Calculated properties

| compound | space group | system | functional | remark | work function [eV] | lab value |
|---|---|---|---|---|---|---|
| CrOCl | - | chromium-site iron in a sheet, on 1 of 8 sublattice sites | DFT (PBEsol) | doubtful | 5.71 | - |
| CuClBr | Cm | sheet, 3 layers | PBE+D3(BJ) | doubtful | 6.51 | - |
| Sc2Pb | P63/mmc | (10-10) surface, 8.9 Å film | DFT (PBE) | - | 3.55 | - |
| TiWN(11-20) slab | No. 156 | 4.5 Å slab | DFT (PBEsol) | - | 3.43 | - |
| MnFeCo(100) slab | No. 107 | 5.6 Å slab | r2SCAN meta-GGA | - | 3.88 | - |
| OsRuAs4 | P2/m | (110) surface, 8.0 Å film | HSE06 hybrid DFT | - | 5.11 | - |
| Mo(110) slab | No. 229 | 8.9 Å slab | r2SCAN+SOC | - | 4.65 | work function = 4.95 eV ((110) face) |
| ScTaC2(11-20) slab | No. 166 | 6.3 Å slab | RPBE | - | 3.04 | - |